Calculations on Ta2WN3 [P-6m2] with PET-MAD-S 1.6 (machine-learned potential) yield an elastic constant C44 of 158.6 GPa, a Poisson's ratio (Hill average) of 0.241, a longitudinal speed of sound in a polycrystal of 5.775 km/s, a transverse speed of sound in a polycrystal of 3.374 km/s and an elastic Debye temperature of 508.0 K.

Calculations on cubic As3 Ga4 P1 [P4̄3m] with DFT (PBEsol) yield an elastic constant C44 of 57.67 GPa, a Poisson's ratio (Hill average) of 0.241, a Vickers hardness (empirical estimate) of 6.867 GPa, a longitudinal speed of sound in a polycrystal of 5.145 km/s, a transverse speed of sound in a polycrystal of 3.004 km/s and an elastic Debye temperature of 353.9 K.

With PET-MAD-S 1.6 (machine-learned potential), we obtain for TaV2N3 [P-6m2] an elastic constant C44 of 234.3 GPa, a Poisson's ratio (Hill average) of 0.165, a longitudinal speed of sound in a polycrystal of 8.077 km/s, a transverse speed of sound in a polycrystal of 5.116 km/s and an elastic Debye temperature of 795.2 K.

Calculations on tetragonal Al3 Co1 Ni1 Pt1 [P4mm] with PET-OMat-S (machine-learned potential) yield an elastic constant C44 of 100.9 GPa, a Poisson's ratio (Hill average) of 0.334, a longitudinal speed of sound in a polycrystal of 5.494 km/s, a transverse speed of sound in a polycrystal of 2.746 km/s and an elastic Debye temperature of 392.2 K.

With PET-OMat-S (machine-learned potential), we obtain for calcite-type gallium borate [R3̄c] an elastic constant C44 of 66.62 GPa, a Poisson's ratio (Hill average) of 0.270, a longitudinal speed of sound in a polycrystal of 7.995 km/s, a transverse speed of sound in a polycrystal of 4.487 km/s and an elastic Debye temperature of 716.5 K.

Calculations on rhombohedral potassium lutetium sulfide [R3̄m] with PET-OMAD-S (machine-learned potential) yield an elastic constant C44 of 27.62 GPa, a Poisson's ratio (Hill average) of 0.306, a longitudinal speed of sound in a polycrystal of 3.789 km/s, a transverse speed of sound in a polycrystal of 2.004 km/s and an elastic Debye temperature of 231.0 K.

With PET-OMAD-S (machine-learned potential), we obtain for rhombohedral Cd1 Te2 Zn1 [R3m] an elastic constant C44 of 16.30 GPa, a Poisson's ratio (Hill average) of 0.308, a longitudinal speed of sound in a polycrystal of 3.391 km/s, a transverse speed of sound in a polycrystal of 1.785 km/s and an elastic Debye temperature of 189.1 K.

Calculations on tetragonal barium molybdate with DFT (PBEsol) yield an elastic constant C44 of 27.90 GPa, a Poisson's ratio (Hill average) of 0.325, a longitudinal speed of sound in a polycrystal of 4.389 km/s, a transverse speed of sound in a polycrystal of 2.237 km/s and an elastic Debye temperature of 294.1 K. Experiment gives BaMoO4 (I41/a) a Debye temperature of 295 K (calorimetric, relaxation calorimetry at very low temperatures).

Calculations on trigonal C2 Nb1 Si1 [P3m1] with PET-OMat-S (machine-learned potential) yield an elastic constant C44 of 38.78 GPa, a Poisson's ratio (Hill average) of 0.320, a longitudinal speed of sound in a polycrystal of 7.690 km/s, a transverse speed of sound in a polycrystal of 3.959 km/s and an elastic Debye temperature of 569.1 K.

With DFT-LDA, we obtain for cubic Ag2 Hf1 In1 [Fm3̄m] an elastic constant C44 of 73.36 GPa and a Poisson's ratio (Hill average) of 0.397.

Calculations on hexagonal C1 N2 Nb1 Ta2 [P6̄m2] with PET-OMat-S (machine-learned potential) yield an elastic constant C44 of 170.8 GPa, a Poisson's ratio (Hill average) of 0.241, a longitudinal speed of sound in a polycrystal of 6.838 km/s, a transverse speed of sound in a polycrystal of 3.994 km/s and an elastic Debye temperature of 589.5 K.

Calculations on tetragonal Mo3 Nb1 [P4/mmm] with PET-OMat-S (machine-learned potential) yield an elastic constant C44 of 72.28 GPa, a Poisson's ratio (Hill average) of 0.326, a longitudinal speed of sound in a polycrystal of 6.033 km/s, a transverse speed of sound in a polycrystal of 3.068 km/s and an elastic Debye temperature of 403.4 K.

Calculations on hexagonal C2 Mo1 Zr1 [P6̄m2] with PET-OMAD-S (machine-learned potential) yield an elastic constant C44 of 131.6 GPa, a Poisson's ratio (Hill average) of 0.265, a longitudinal speed of sound in a polycrystal of 7.751 km/s, a transverse speed of sound in a polycrystal of 4.384 km/s and an elastic Debye temperature of 649.5 K.

Calculations on tetragonal K1 Mg1 Sb1 [P4/nmm] with DFT (PBEsol) yield an elastic constant C44 of 11.51 GPa, a highest zone-centre vibration of the computed cell of 268.6 cm⁻¹, a Poisson's ratio (Hill average) of 0.240, a longitudinal speed of sound in a polycrystal of 3.697 km/s, a transverse speed of sound in a polycrystal of 2.161 km/s and an elastic Debye temperature of 226.4 K.

With PET-OMat-S (machine-learned potential), we obtain for tetragonal Mo2 Ti1 [I4/mmm] an elastic constant C44 of 46.17 GPa, a Poisson's ratio (Hill average) of 0.357, a longitudinal speed of sound in a polycrystal of 5.665 km/s, a transverse speed of sound in a polycrystal of 2.670 km/s and an elastic Debye temperature of 356.2 K.

With PET-OMAD-S (machine-learned potential), we obtain for CuAu-type NbIr an elastic constant C44 of 119.6 GPa, a Poisson's ratio (Hill average) of 0.337, a longitudinal speed of sound in a polycrystal of 4.975 km/s, a transverse speed of sound in a polycrystal of 2.468 km/s and an elastic Debye temperature of 330.3 K.

Calculations on rock-salt TiN [Fm-3m] with DFT (PBEsol) yield an elastic constant C44 of 171.0 GPa, a Poisson's ratio (Hill average) of 0.227, a longitudinal speed of sound in a polycrystal of 10.15 km/s, a transverse speed of sound in a polycrystal of 6.032 km/s and an elastic Debye temperature of 945.5 K. Experimentally, it has a C44 of 163 GPa (cubic), a Poisson's ratio of 0.19 (cubic), a longitudinal speed of sound of 9.4 km/s (Brillouin scattering), a transverse speed of sound of 5.72 km/s (Brillouin scattering) and a Debye temperature of 636 K (B1, calorimetric, computed per mole of metal atoms, not per mole of all atoms, low-temperature specific heat).

With PET-OMat-S (machine-learned potential), we obtain for tetragonal Cd3 V1 [I4/mmm] (remark: doubtful: it relaxed to a cell whose proportions differ from the given one's by over 8%) an elastic constant C44 of 31.02 GPa, a Poisson's ratio (Hill average) of 0.373, a longitudinal speed of sound in a polycrystal of 3.222 km/s, a transverse speed of sound in a polycrystal of 1.448 km/s and an elastic Debye temperature of 178.3 K.

With PET-OMAD-S (machine-learned potential), we obtain for CdZnS2 [P3m1] an elastic constant C44 of 20.09 GPa, a Poisson's ratio (Hill average) of 0.342, a longitudinal speed of sound in a polycrystal of 4.598 km/s, a transverse speed of sound in a polycrystal of 2.253 km/s and an elastic Debye temperature of 269.3 K.

With PET-MAD-S 1.6 (machine-learned potential), we obtain for NiAs-type SnCu an elastic constant C44 of 8.83 GPa, a Poisson's ratio (Hill average) of 0.460, a longitudinal speed of sound in a polycrystal of 3.237 km/s, a transverse speed of sound in a polycrystal of 0.886 km/s and an elastic Debye temperature of 113.3 K.

With MACE-MPA-0 (machine-learned potential), we obtain for tetragonal C4 Nb2 Ta1 W1 [P4/mmm] an elastic constant C44 of 142.4 GPa, a Poisson's ratio (Hill average) of 0.294, a longitudinal speed of sound in a polycrystal of 7.354 km/s, a transverse speed of sound in a polycrystal of 3.975 km/s and an elastic Debye temperature of 591.8 K.

With DFT (PBEsol), we obtain for tetragonal In3 N1 P2 [I4̄m2] an elastic constant C44 of 43.58 GPa, a Poisson's ratio (Hill average) of 0.316, a Vickers hardness (empirical estimate) of 5.179 GPa, a longitudinal speed of sound in a polycrystal of 4.873 km/s, a transverse speed of sound in a polycrystal of 2.527 km/s and an elastic Debye temperature of 302.1 K.

Calculations on cubic Pd3 Sc1 [Pm3̄m] (on the lattice of YPd3) with DFT (PBEsol) yield an elastic constant C44 of 67.63 GPa, a Poisson's ratio (Hill average) of 0.293, a longitudinal speed of sound in a polycrystal of 4.419 km/s, a transverse speed of sound in a polycrystal of 2.389 km/s and an elastic Debye temperature of 310.6 K.

With r2SCAN meta-GGA, we obtain for cubic Ag1 Al1 Cu1 [F4̄3m] an elastic constant C44 of 7.54 GPa, a Drude plasma energy (mean over directions) of 9.317 eV, a resistivity times mean free path, ρλ (mean over directions) of 7.050 10⁻¹⁶ Ω m², a Poisson's ratio (Hill average) of 0.455, a longitudinal speed of sound in a polycrystal of 4.076 km/s and a transverse speed of sound in a polycrystal of 1.177 km/s.